Computed values

We ran GGA-PBE on β-InGaO₃ and found that its lattice parameter a is 13.21 Å, its unit-cell parameter b is 3.268 Å, its unit-cell parameter c is 6.093 Å, its ρ_calc is 6.000 g/cc, its avg. NN distance rNN is 1.925 Å and its cell angle beta (conventional cell) is 101.8 °.

When In substituting for Zn in MgZnO2 (Cm) (under -1.5% of biaxial strain in the (10-10) plane ({211} on the underlying cubic axes), 1 in 9) is calculated with GGA-PBEsol, the lattice parameter a is 5.783 Å, the unit-cell parameter b is 3.186 Å, the unit-cell parameter c is 5.557 Å, the ⟨d⟩ from the doped site to its 4 NNs is 2.097 Å and the lattice volume change on a per-atom basis is 1.638 %.

We ran GGA-PBEsol on hexagonal zinc(II) selenide and found that its lattice parameter a is 3.980 Å, its unit-cell parameter c is 6.540 Å, its ρ_calc is 5.345 g/cc, its avg. NN distance rNN is 2.441 Å and its smallest interatomic separation is 2.441 Å. In experiments on ZnSe (P63mc), a = 4, c = 6.54 Å (hexagonal) and the density is 5.26 g/cm³ (wurtzite, 300 K).

When a substitutional Ga impurity at the Si site (Ga_Si) (site 9 of 9) in ordered Ge₀.₂₅Si₀.₇₅ (P3m1, #156) (x_Ga = 2.78%) is calculated with GGA-PBEsol, the lattice parameter a is 3.875 Å, the unit-cell parameter c is 19.21 Å, the ⟨d⟩ from the doped site to its 4 NNs is 2.397 Å and the lattice volume change on a per-atom basis is 0.360 %.

When Ta2ZnS4 (P-3m1) is calculated with PBE+D3(BJ), the lattice parameter a is 3.361 Å, the unit-cell parameter c is 12.05 Å, the ρ_calc is 7.825 g/cc, the avg. NN distance rNN is 2.473 Å and the mean spacing of neighbouring layers is 12.05 Å.

We ran GGA-PBE on a (010) slab of Ca₂AgSi (roughly 8 angstroms thick, using the ordered phase's crystallographic axes) and found that its lattice parameter a is 4.581 Å, its unit-cell parameter b is 11.37 Å, its avg. NN distance rNN is 2.808 Å and its out-of-plane distance between the outermost atoms is 6.188 Å.

When a substitutional Bi impurity at the Ge site (Bi_Ge) in GeSi₂ (P-3m1, #164) (biaxial ε∥ = +1% in (0001) ({111} in cubic indices), 1/8 substitution) is calculated with GGA-PBEsol, the lattice parameter a is 3.934 Å, the unit-cell parameter c is 9.566 Å, the ⟨d⟩ from the doped site to its 4 NNs is 2.660 Å and the lattice volume change on a per-atom basis is 0.974 %.

We ran GGA-PBEsol on a substitutional Sb impurity at the Si site (Sb_Si) in ordered Ge₀.₅Si₀.₅O₂ (Cmmm, #65) (1 out of 4) and found that its lattice parameter a is 6.273 Å, its unit-cell parameter b is 6.240 Å, its unit-cell parameter c is 2.868 Å, its ⟨d⟩ from the doped site to its 6 NNs is 2.038 Å and its lattice volume change on a per-atom basis is 8.495 %.

We ran GGA-PBEsol on CaHgF4 (Cmmm) and found that its lattice parameter a is 7.296 Å, its unit-cell parameter b is 7.396 Å, its unit-cell parameter c is 3.620 Å, its ρ_calc is 5.385 g/cc, its avg. NN distance rNN is 2.258 Å and its smallest interatomic separation is 2.243 Å.

We ran GGA-PBEsol on CrB-type nickel monoboride and found that its lattice parameter a is 2.891 Å, its unit-cell parameter b is 7.310 Å, its unit-cell parameter c is 2.970 Å, its ρ_calc is 7.356 g/cc, its avg. NN distance rNN is 1.936 Å and its smallest interatomic separation is 1.788 Å. In experiments on it, a = 2.925, b = 7.396, c = 2.966 Å (diffraction, on the paper's own axes) and the density is 7.17 g/cm³ (orthorhombic, theoretical density from lattice).

When Li2ClF (P4/mmm) is calculated with r²SCAN, the lattice parameter a is 3.343 Å, the unit-cell parameter c is 4.600 Å, the ρ_calc is 2.206 g/cc, the avg. NN distance rNN is 2.300 Å and the smallest interatomic separation is 2.300 Å.

When a substitutional Zn impurity at the Al site (Zn_Al) in ordered In₀.₅Ga₀.₂₅Al₀.₂₅P (P3m1, #156) (1 out of 4) is calculated with GGA-PBEsol, the lattice parameter a is 3.976 Å, the unit-cell parameter c is 13.22 Å, the ⟨d⟩ from the doped site to its 4 NNs is 2.376 Å and the lattice volume change on a per-atom basis is -0.516 %.

We ran GGA-PBEsol on a substitutional Fe impurity at the Zn site (Fe_Zn) in ordered Mg₀.₂₅Cd₀.₅Zn₀.₂₅S (P3m1, #156) (1 out of 4) and found that its lattice parameter a is 4.001 Å, its unit-cell parameter c is 13.14 Å, its ⟨d⟩ from the doped site to its 4 NNs is 2.350 Å and its lattice volume change on a per-atom basis is -0.259 %.

We ran GGA-PBEsol on Ruddlesden-Popper barium orthoplumbate (I4/mmm, #139) and found that its lattice parameter a is 4.323 Å and its unit-cell parameter c is 13.26 Å. As measured, Ba2PbO4 (I4/mmm) has a = 4.296, c = 13.3 Å (K2NiF4 type).

We ran GGA-PBEsol on a substitutional Ti impurity at the Ta site (Ti_Ta) in ordered Ta₀.₅Nb₀.₅P (Imm2, #44) (x_Ti = 11.1%) and found that its lattice parameter a is 3.301 Å, its unit-cell parameter b is 3.319 Å, its unit-cell parameter c is 11.30 Å, its ⟨d⟩ from the doped site to its 6 NNs is 2.497 Å and its lattice volume change on a per-atom basis is -0.146 %.

We ran LDA on As substituting for Ge (next to 1 Ge and 3 Sn) in SnSiGe2 (P3m1) (under +2% of biaxial strain in the (0001) plane, 5.56% As) and found that its lattice parameter a is 4.146 Å, its unit-cell parameter c is 6.701 Å, its ⟨d⟩ from the doped site to its 4 NNs is 2.598 Å and its lattice volume change on a per-atom basis is -0.021 %.

When a substitutional P impurity at the S site (P_S) (site 2 of 2) in TiSnS₂Se₂ (P3m1, #156) (x_P = 25%) is calculated with PBE+D3(BJ), the lattice parameter a is 3.566 Å, the unit-cell parameter c is 11.69 Å, the ⟨d⟩ from the doped site to its 3 NNs is 2.655 Å and the lattice volume change on a per-atom basis is -2.389 %.

When a substitutional Nb impurity at the Hf site (Nb_Hf) in 1T-hafnium(IV) selenide (P-3m1, #164) (1 out of 9) is calculated with PBE+D3(BJ), the lattice parameter a is 3.683 Å, the unit-cell parameter c is 6.124 Å, the ⟨d⟩ from the doped site to its 6 NNs is 2.620 Å and the lattice volume change on a per-atom basis is -2.419 %.

We ran LDA on a (001) slab of rubidium fluoride (RbF) (≈11-Å-thick layer) and found that its lattice parameter a is 3.866 Å, its avg. NN distance rNN is 2.697 Å and its out-of-plane distance between the outermost atoms is 8.210 Å.

We ran GGA-PBE on Sr₂MnFeO₆ (Fm-3m, #225) and found that its lattice parameter a is 7.712 Å.

We ran GGA-PBEsol on a substitutional Sr impurity at the Na site (Sr_Na) in NaBiSSe (R3m, #160) (1 out of 7) and found that its lattice parameter a is 4.162 Å, its unit-cell parameter c is 20.39 Å, its ⟨d⟩ from the doped site to its 6 NNs is 3.000 Å and its lattice volume change on a per-atom basis is 2.405 %.

When Cu₄Al₃ (R-3m, #166) is calculated with GGA-PBEsol, the lattice parameter a is 2.676 Å and the unit-cell parameter c is 44.81 Å.

We ran GGA-PBEsol on a substitutional Ge impurity at the Ga site (Ge_Ga) in ordered Ga₀.₅Al₀.₅ (R-3m, #166) (1 out of 16) and found that its lattice parameter a is 2.887 Å, its unit-cell parameter c is 14.08 Å, its ⟨d⟩ from the doped site to its 12 NNs is 2.892 Å and its lattice volume change on a per-atom basis is 0.338 %.

When a two-dimensional crystal of carbon (C) is calculated with r²SCAN, the lattice parameter a is 2.458 Å and the out-of-plane distance between the outermost atoms is 0.000 Å.